Simulation summary

TiTaMo6 (space group P4/mmm) by DFT-PBE => volume 16 Å3/atom
AgNa₄F₃Br₂ (space group Immm) by DFT-PBEsol => electron effective mass m* 0.51 m0
SnGeSeTe (space group Pmc2₁) by rev-vdW-DF2 => heat of formation -0.3 eV/atom
AgYO₃ (space group P6₃cm) by PET-OMat-S (machine-learned potential) => volume 14 Å3/atom
Hg2O (space group Pn-3m), at 2 GPa by DFT-r2SCAN => volume 23 Å3/atom
Nb₂F (space group Fmmm) by PET-MAD-S 1.6 (machine-learned potential) (remark: without LO-TO splitting) => maximum zone-center phonon frequency (no LO-TO splitting) 494 cm⁻¹
tiemannite (HgSe), (001)-plane biaxial strain: +1.5% by DFT (LDA) => frequency of the lowest Γ-point optical mode (negative values denote imaginary frequencies) 125.3 cm⁻¹
Sc3GaO6 (space group R3), at 10 GPa by r²SCAN+D3(BJ)-ATM (remark: doubtful) => electron effective mass m* 1.01 m0
TiSiO₄ (space group F4̄3m) by DFT-HSE06 => calculated band gap Eg 5.9 eV
NbCoCaO₅ (space group C2/c) by PBE+U => magnetic moment 0.0 μB/atom
NbZr2N3 (space group P-3m1), on the lattice of HfZr2N3 by DFT-PBEsol => bulk resistivity × MFP, c direction 8.240 10⁻¹⁶ Ω m²
fcc Sn by GFN1-xTB (tight binding) => volume 20 Å3/atom; vs experiment: Sn (I41/amd): volume 27.06 Å³/atom (298 K, diffraction)
MoTi₂CN₂ (space group P3̄m1), ε = +2.4% along [11̄00], all other strain components zero by DFT-PBEsol => density of states within about 0.4 eV of the Fermi energy 0.412 states/eV per atom, ΔE vs. the undeformed cell 8.642 meV per atom, σ_uniaxial (tensile > 0) 11.94 GPa
Ni2In-type Co₂Ge by DFT-PBE => density of states within about 0.2 eV of the Fermi energy 1.109 states/eV per atom
Al₃BN₄ (space group P3m1), at 2 GPa by HSE06@PBE => calculated band gap Eg 6.0 eV
Co₃Cr (space group R3̄m) by MEAM (force field) => polycrystalline shear modulus in the Voigt-Reuss-Hill approximation 65.47 GPa, Hill Young's modulus EH 177.5 GPa, elastic stiffness c11 316.2 GPa, elastic stiffness c12 163.1 GPa, elastic stiffness c13 154.7 GPa, elastic stiffness c33 275.9 GPa